Simulation summary

| Crystal | Symmetry | Theory | Remark | V/N [Å³/atom] | experiment |
|---|---|---|---|---|---|
| Te | C2/m | MACE-MPA-0 (machine-learned potential) | doubtful: it relaxed to a cell whose proportions differ from the given one's by over 8% | 32.6 | Te (P3121): volume 33.94 Å³/atom (diffraction) |